Task: estimate the PBE result for NbMo3S8 (Pmm2, No. 25) (remark: doubtful: it includes the strain energy of another functional's geometry).
Answer: formation enthalpy -0.94 eV per atom

Task: estimate the PBE+D3(BJ) result for KLi2F3 (Immm, No. 71) (pressurized to 4.5 GPa) (remark: doubtful).
Answer: hole effective mass (harmonic mean over directions) 3.046 mₑ

Task: estimate the MS2 result for Zn2AsI (R-3m, No. 166).
Answer: average DOS within approximately ±0.2 eV of the Fermi level 0.227 states/eV per atom and average Fermi velocity 7.001 10⁵ m/s

Q: What does PBEsol give for Cu4TiS4 (I-42m)?
A: The average electron effective mass is 0.78 mₑ.

Task: estimate the r2SCAN result for Mg2CdZnO4 (Pm, No. 6) ((001) plane strained biaxially by +1%).
Answer: calculated electronic band gap 1.68 eV

Q: What does LDA (VWN)+SOC give for TaAs2 (tantalum diarsenide) (I4/mmm, No. 139)?
A: The average DOS within approximately ±0.2 eV of the Fermi level is 0.443 states/eV per atom.

Q: What does HSE03 give for a sheet of Hf3ZrSe8 (+6% uniaxial strain along a shortest lattice vector)?
A: The calculated electronic band gap is 1.15 eV.

Q: What does MACE-MPA-0 (machine-learned potential) give for HfTi3Si8 (Imm2, No. 44)?
A: The V/N is 14.8 Å³ per atom.

Q: What does MACE-MPA-0+D3(BJ) (machine-learned potential) give for delta-HAlO2 (Pmn21, No. 31)?
A: The V/N is 7.1 Å³ per atom.
Experiment gives it a volume of 7.05 Å³/atom (diffraction).

Q: What does MACE-MPA-0 (machine-learned potential) give for Rb2MnS2 (Ibam, No. 72) (remark: not the ground state)?
A: The V/N is 30.4 Å³ per atom.
As measured, it has a volume of 29.44 Å³/atom (diffraction).

Q: What does optB86b-vdW give for ZrTiCu2 (Amm2, No. 38)?
A: The average DOS within approximately ±0.2 eV of the Fermi level is 1.181 states/eV per atom and the average Fermi velocity is 1.877 10⁵ m/s.

Task: estimate the PBE+D3(BJ) result for GeSi2N4 (Cc, No. 9).
Answer: calculated electronic band gap 3.23 eV

Q: What does PBEsol give for 27R-SiC (R3m) (+1.6% uniaxial strain along [11-20])?
A: The V/N is 10.4 Å³ per atom.
Experiment gives unstrained SiC (27-layer polytype, R3m) a volume of 10.34 Å³/atom (diffraction).

Q: What does PBEsol give for LaMnZn2 (P4/mmm, No. 123) (same cell size and shape as LaMnAu2)?
A: The mean nearest-neighbor separation is 2.813 angstrom and the average Zn-site bond length (13 nearest neighbors) is 3.069 angstrom.

Q: What does r2SCAN give for BaScFe2O5 (P4/nmm, No. 129)?
A: The magnetization M is 0.00 Bohr magnetons per atom.

Q: What does PBEsol give for PtPdGa2 (P4/mmm)?
A: The compression modulus is 176 GPa.

Q: What does PBEsol give for Mg2SSe (P-4m2, No. 115)?
A: The compression modulus is 52 GPa.

Task: estimate the PBE result for Ga3AlN4 (P-43m).
Answer: V/N 11.8 Å³ per atom

Task: estimate the PBE result for RhIr3O8 (P2/m).
Answer: V/N 10.8 Å³ per atom

Q: What does SevenNet-0 (machine-learned potential) give for Sr2TiNbS6 (P4/mmm, No. 123)?
A: The minimum optical phonon frequency ω_min at the Γ point (imaginary modes negative) is -84.51 cm-1.

Task: estimate the PET-OMAD-S (machine-learned potential) result for Al3PAs2 (P3m1, No. 156).
Answer: minimum optical phonon frequency ω_min at the Γ point (imaginary modes negative) 60.93 cm-1

Q: What does PBE give for ScIn2GaN4 (P3m1, No. 156) ((0001) plane strained biaxially by +2.4%)?
A: The hole effective mass (harmonic mean over directions) is 0.386 mₑ, the energy relative to the unstrained structure is 12.08 meV atom⁻¹ and the average in-plane normal stress (+ tensile, − compressive) is 5.438 GPa.

Q: What does r2SCAN give for Pt2MnGa (Fm-3m, No. 225)?
A: The magnetization M is 1.09 Bohr magnetons per atom.

Task: estimate the PET-OMAD-S (machine-learned potential) result for AlTaO4 (aluminum tantalate) (Cmmm, No. 65) (pressurized to 6 GPa).
Answer: V/N 10.1 Å³ per atom
In experiments on AlTaO4 (C2/m) at ambient pressure, the volume is 11.73 Å³/atom (diffraction).

Task: estimate the PBE result for Ga2PAs (R3m, No. 160) (same cell size and shape as In2PAs) (remark: without LO-TO splitting).
Answer: highest Γ-point phonon frequency 254 cm-1

Task: estimate the AM05 result for B6P (boron subphosphide) (R-3m, No. 166).
Answer: V/N 8.7 Å³ per atom

Q: What does PBE+D3(BJ) give for Zn2SbBr (P3m1, No. 156) (+3% strain applied along the [1-100] axis)?
A: The average Poisson strain is -0.971 %.

Task: estimate the PET-OMat-S (machine-learned potential) result for TaNbC2 (P-6m2, No. 187) ((0001) plane strained biaxially by -1.6%).
Answer: V/N 11.4 Å³ per atom

Q: What does PBE give for Ta2NbAsO10 (Amm2)?
A: The length of lattice vector a is 7.023 angstrom, the unit cell dimension b is 7.034 angstrom, the unit cell dimension c is 9.276 angstrom, the volumetric mass density is 4.999 g/cm^3, the mean nearest-neighbor separation is 1.822 angstrom and the shortest O–neighbor distance in the first coordination shell is 1.718 angstrom.

Q: What does SevenNet-0 (machine-learned potential) give for cubic perovskite CaNbO3?
A: The minimum optical phonon frequency ω_min at the Γ point (imaginary modes negative) is -95.27 cm-1.

Q: What does r2SCAN give for CsKCdSe2 (P-4m2)?
A: The compression modulus is 26 GPa.

Task: estimate the rev-vdW-DF2 result for Pb2SnO3 (P21/m, No. 11) (-2.4% strain applied along the [100] axis).
Answer: hole effective mass (harmonic mean over directions) 1.335 mₑ, energy relative to the unstrained structure 1.083 meV atom⁻¹ and longitudinal stress in uniaxial tension (+) or compression (−) -0.513 GPa